DFT results

When In2CuAg [Pmm2, #25] is calculated with WC (remark: doubtful: it includes the strain energy of another functional's geometry), the formation energy is 0.09 eV per atom.
We ran DFT-PBE on monoclinic Cr3Se4 (+0.8% axial strain in the [010] direction) and found that its a is 13.30 angstrom, its b-axis length is 3.703 angstrom, its unit-cell parameter c is 6.418 angstrom, its theoretical density is 5.577 g cm⁻³, its average nearest-neighbor distance is 2.549 angstrom and its smallest first-neighbour distance of selenium is 2.509 angstrom. Experimentally, Cr3Se4 (C2/m) has b = 3.607 Å (diffraction, on the paper's own axes). Experimentally, unstrained Cr3Se4 (monoclinic, NiAs-related, C2/m) has a density of 5.818 g/cm³ (X-ray density, X-ray diffraction).
When Mg2Si [Fm-3m] is calculated with PBE+D3, the volume is 20.7 A^3/atom. Measurements on it find a volume of 21.22 Å³/atom (diffraction).
When an isolated sheet of Sn2ZrS6 is calculated with vdW-DF-cx, the electron effective mass m* is 0.60 m_0.